Q: What does DFT-PBE give for InGaAlN3 in Imm2?
A: The hole mass (harmonic mean over directions) is 0.341 m_e, the shear modulus (Hill average) is 83.93 GPa, the Young's modulus (Hill average) is 213.7 GPa, the Poisson's ratio (Hill average) is 0.273 and the Vickers hardness (empirical estimate) is 12.67 GPa.

Task: estimate the DFT (r2SCAN) result for tetragonal PTO.
Answer: lowest optical phonon at the zone centre (negative if imaginary) 98.98 cm⁻¹, mean electronic relative permittivity 5.937, long-wavelength refractive index (mean over directions) 2.437 and birefringence (extraordinary less ordinary index) -0.064
In experiments on it, the electronic permittivity is 6.25 and the refractive index is 2.668 (ceramic, at 633 nm, 300 K, ellipsometry).

Task: estimate the SCAN result for TiNbAlC in P-3m1.
Answer: density of states within about 0.2 eV of the Fermi level 0.287 states/eV per atom

Task: estimate the Tersoff (force field) result for ordered Ge0.5625Si0.4375 in P3m1.
Answer: volume 21.4 Å³/atom